{"formula": "Li2InSn", "sg": "P63/mmc", "case": "at 2 GPa", "xc": "DFT-PBEsol", "atomic volume [Å3/atom]": 21.6}
{"formula": "ordered Ga0.5Al0.5Sb", "sg": "P-4m2", "xc": "PBEsol+D3(BJ)", "atomic volume [Å3/atom]": 28.5}
{"formula": "K2NiF4-type barium orthoplumbate", "xc": "DFT (LDA)", "atomic volume [Å3/atom]": 17.4, "experiment": "volume 17.44 Å³/atom (diffraction)"}
{"formula": "Ru4Co", "sg": "R-3m", "case": "-2.4% biaxial strain in the (0001) plane", "xc": "DFT-PBE", "atomic volume [Å3/atom]": 12.9}
{"formula": "GePb3", "sg": "P2/m", "xc": "DFT (LDA)", "atomic volume [Å3/atom]": 26.9}
{"formula": "ordered Cd0.25Hg0.75Se", "sg": "P-43m", "xc": "PET-MAD-S 1.6 (machine-learned potential)", "atomic volume [Å3/atom]": 29.6}
{"formula": "hcp copper", "sg": "P63/mmc", "case": "(10-10)-plane biaxial strain: +0.75%", "xc": "DFT (LDA)", "atomic volume [Å3/atom]": 10.9, "experiment": "unstrained Cu (Fm-3m): volume 11.81 Å³/atom (diffraction)"}
{"formula": "ordered NiGe0.5Si0.5", "sg": "P21/m", "case": "(100)-plane biaxial strain: +0.8%", "xc": "MACE-MPA-0 (machine-learned potential)", "atomic volume [Å3/atom]": 13.0}
{"formula": "Be10ZnCdO12", "sg": "P1", "case": "(010)-plane biaxial strain: +2%", "xc": "MACE-MPA-0 (machine-learned potential)", "atomic volume [Å3/atom]": 8.4}
{"formula": "MoPb2", "sg": "P6222", "xc": "PET-OMAD-S (machine-learned potential)", "atomic volume [Å3/atom]": 21.7}
{"formula": "LiCo6P4", "sg": "P-6m2", "xc": "DFT-r2SCAN", "atomic volume [Å3/atom]": 10.9}
{"formula": "AgAu3Cu2Sn2", "sg": "Pm", "case": "+3% biaxial strain in the (001) plane", "xc": "PET-MAD-S 1.6 (machine-learned potential)", "atomic volume [Å3/atom]": 18.1}